C₄N₃Zr₈ in C2/m, (201̄) surface | BEEF-vdW, on RPBE's structures | E_ads(H) from BEEF-vdW -0.76 eV
CdSb2O6 in P-31m | HSE06 | V/N 13 Å³ per atom
Ir₂O₆Sr in Pnma, (201) surface | r2SCAN | specific surface energy 1.1 J/m2
InGe26Te27 in Fm-3m, no spin | HSEsol | mass per unit volume 6.45 g/cm³
LiNbO3-type LiO₃U | r²SCAN+U | reaction energy for O₂ evolution 5.60 eV per molecule | first-step weight loss due to O₂ release 1.8 %
BaLiP in P6₃/mmc, (101̄2) surface | r2SCAN (remark: on (10−12), C next to Ba and Li, H to P) | r2SCAN energy of CH₄ fragments coadsorbed on neighboring sites -0.22 eV
C₂NbU in R3̄m | PBEsol | shear elastic modulus 131 GPa | Young's modulus E 334 GPa
Bi₂O₆Sr in P3̄1m | r²SCAN, at 300 K with vibrations | V(300 K) from r2SCAN with phonon contributions 16.18 Å³ per atom [experimental value: volume = 15.77 Å³/atom (diffraction)]
Hf3GeN2 in P63/mmc, (10-12) surface | r2SCAN | specific surface energy 1.8 J/m2
Al₂₃Ca₁₆O₅₂Sb in I4̄ | HSE06 | computed electronic band gap Eg with SOC included 2.92 eV
Tl2Cu2Hf3Se8 in C2/m | DD-r²SCANH with spin-orbit coupling | energy by which the lowest direct gap exceeds the band gap with the DD-r2SCANH functional 0.10 eV
hexagonal magnesium boron nitride | derived from HSE06, and from the study of doping limits (r²SCAN, against HSE06's band edges) | Fermi energy range ΔEF between the two doping limits 2.89 eV
S₂SiY₃ in Immm | r2SCAN (remark: 91% if the elements aren't told apart) | dominant facet family's share of the equilibrium crystal shape (ECS) area 58 %
GdHg₅ in P6̄2m | r2SCAN | largest atom-resolved magnetic moment 7.13 Bohr magnetons | magnetization 0.00 T | Fermi-level spin polarization magnitude 0.00 % | E(lowest non-FM order) − E(FM) -15 meV per magnetic atom
ordered Sn₀.₅Ge₀.₅O₂ in P2₁/c, neutral O vacancy (V_O), at the O-rich extreme | r²SCANh | ΔEf 4.6 eV
TeZr₂ in C2/m | r2SCAN | formation energy -0.7 eV atom⁻¹
AlB2-type hafnium diboride, (101̄1) surface | r²SCAN+rVV10 | specific surface energy 3.4 J/m2
Ir₂SiZn in Fm3̄m, (110) surface | r2SCAN | work function Φ 5.1 eV
Ca₁₆O₄₈TiZr₁₅ in P1̄ | r²SCAN0 | magnetic moment 0.0 μ_B/atom
CaPt3Ge in P4/nmm | r2SCAN | magnetic moment 0.0 μ_B/atom
Al₃C₈V₁₂ in P6₃/mcm | r2SCAN | Wulff shape elongation 1.1 | flatness of the equilibrium crystal shape 1 | dominant facet family's share of the equilibrium crystal shape (ECS) area 42 % | mean surface energy of the equilibrium morphology 2.58 J/m2 | ΔEf (5 nm particle) -0.412 eV atom⁻¹ | Wulff crystal sphericity 0.93
ZrTc2 in P63/mmc, (11-21) surface | r2SCAN | specific surface energy 2.8 J/m2
In₄Pu in Imma | r2SCAN | mass per unit volume 9.21 g/cm³ | ΔE vs. competing phases 27 meV per atom | cohesive energy Ec 2.88 eV atom⁻¹ | DOS at the Fermi level 0.63 per eV per atom
InSbSe in Pm | r2SCAN | computed minimum direct energy gap 1.39 eV
Ni₇P₄ in P6̄m2 | r2SCAN | magnetic moment 0.0 μ_B/atom
double perovskite O₆Sr₂UZn | r2SCAN | magnetic moment 0.0 μ_B/atom
Mg₄Mo₃O₁₂ in Pnma | r²SCAN+U | magnetic moment 0.0 μ_B/atom
Mg₆O₈Ti in Fm3̄m, (210) surface | r2SCAN | specific surface energy 1.7 J/m2
cubic zinc telluride | the study of doping limits (r²SCAN, against HSE06's band edges) | n-type pinning energy below the CBM 0.37 eV | p-type doping limit above the VBM -0.57 eV | min(n-type doping limit below CBM, p-type doping limit above VBM) -0.57 eV
MgGeAs2 in I-42d, (110) surface | r²SCAN+rVV10 | E_vac − E_VBM 5.4 eV
Cs₂F₄Mg in I4/mmm, (001) surface | r2SCAN | energy of adsorption of CO using the density functional chosen for this attempt -0.094 eV | internal bond length r of CO(ads) 1.128 Å
Nd4MgIr in F-43m | r2SCAN | mass per unit volume 7.44 g/cm³ | ΔE vs. competing phases -15 meV per atom | DOS at the Fermi level 0.73 per eV per atom